crystal  symmetry  method  remark  volume per atom [Å³/atom]  experiment
Nb4Co2Ag  Cmmm  r²SCAN  -  15.4  -
Co3 Ni2 Pd1  P3m1  PBEsol  -  11.3  -
Sn1 Ti5  Cmmm  r²SCAN  -  17.8  -
Nb8 Ni1  I4/mmm  r²SCAN  -  17.2  -
Zr5Se3S  Cm  r²SCAN  -  21.8  -
Co3PdZr2Si4  C222  r²SCAN  -  13.9  -
Bi5 In2 Ni4 Sn1  P-42m  HSE06  -  22.3  -
gallium(III) arsenide  Cmc2<sub>1</sub>  r²SCAN  -  22.7  GaAs (F-43m): volume 22.59 Å³/atom (diffraction)
Zn4Sn3SiP8  C2  PBEsol  -  21.4  -
ferric arsenate  Pmn2<sub>1</sub>  MACE-MPA-0 (machine-learned potential)  not the ground state  11.7  FeAsO4 (P21/c): volume 12.36 Å³/atom (diffraction)
Ca2 In3 Mg1 Zn8  P-4m2  PET-MAD-S 1.6 (machine-learned potential)  -  19.7  -
Rh5CuAl6  Immm  SevenNet-l3i5 (machine-learned potential)  -  13.5  -
Cu4 Hf3 Si4  Immm  r²SCAN  -  14.5  -
Mg2Cd3STe4  Cm  HSE06  -  32.2  -
Ga2 Hf1 Mg2 Rh2 Zr1  P-4m2  r²SCAN  -  16.8  -
Cd1 Ga1 Pt2  Fmmm  PET-MAD-S 1.6 (machine-learned potential)  -  16.0  -
Cr1 Hf1 P1  P-62m  HSE06  -  14.1  -
La2PtSe  P63/mmc  PBEsol  -  27.7  -
Cd5 S1 Se1 Te3  Pm  PBEsol  -  31.0  -
N4 Sc2 Zr3  P-3m1  r²SCAN  -  13.1  -
Ba2SrAg  Pnma  r2SCAN+rVV10  -  46.3  -
MnFe2CoNi6  P21/m  MEAM (force field)  -  11.3  -
Ag1 Br4 Cs5  I4/mmm  PBEsol  -  47.4  -
NbVO5  P4/nmm  r²SCAN  -  13.4  -
I5 Li1 Na4  Immm  r2SCAN+D4  -  32.0  -
Cr4 Hf3 Ta4 Ti1  P2/m  SevenNet-0 (machine-learned potential)  -  16.9  -
Nb1 Ta1 Zr1  Cm  PET-OMat-S (machine-learned potential)  -  19.7  -
As2 Pd4 Sb2 Zr3  I-42m  PBEsol  -  21.1  -
Ga1 Na1 O4 Zn2  I-42m  LDA  -  11.9  -
Ga1 In5 P2 Sb4  Cm  PET-MAD-S 1.6 (machine-learned potential)  -  30.6  -
Hf1 O4 W1  C2/m  PET-OMAD-S+D3(BJ) (machine-learned potential)  -  13.1  -
C2 N2 Ta3 W1  Pmm2  PET-OMAD-S (machine-learned potential)  -  10.7  -